{"formula": "NaAlCrF6", "sg": "Pc, no. 7", "case": "element: Cr", "xc": "PET-OMat, harmonic (on a structure that the potential relaxed and DFT didn't)", "minimum optical mode frequency at Γ from a machine-learning force field (MLFF, imaginary modes negative) [1/cm]": 59, "highest zone-centre mode wavenumber from an ML force field neglecting LO/TO splitting [1/cm]": 641, "phonon ω_min over cell-doubling q (ML potential, < 0 if imaginary) [1/cm]": 46, "MLIP minimum phonon frequency ω_min (negative if imaginary, otherwise 0) [1/cm]": 0, "upper limit of the phonon spectrum predicted by an ML potential [1/cm]": 642, "mean phonon frequency ⟨ω⟩ (MLIP) [1/cm]": 292}
{"formula": "Rb2TiH6", "sg": "Fm-3m, no. 225", "xc": "DFT-r2SCAN", "magnetic moment per atom [μ_B/atom]": 0.00}
{"formula": "YRh2", "sg": "Fd-3m", "xc": "DFT-PBE", "volume per atom [Å^3/atom]": 17.9, "experiment": "volume = 17.29 Å³/atom (diffraction)"}
{"formula": "TlMnTe2", "sg": "R-3m, no. 166", "case": "double counting: fixed, kelvin: 600", "xc": "PBEsol+DMFT at 600 K with a fixed double counting, paramagnetic", "DMFT gap in the paramagnetic phase [eV]": 0.0, "largest long-time local moment (z component, paramagnetic DMFT) [μB]": 4.0, "maximum instantaneous local moment along a single axis (DMFT) [μB]": 4.07}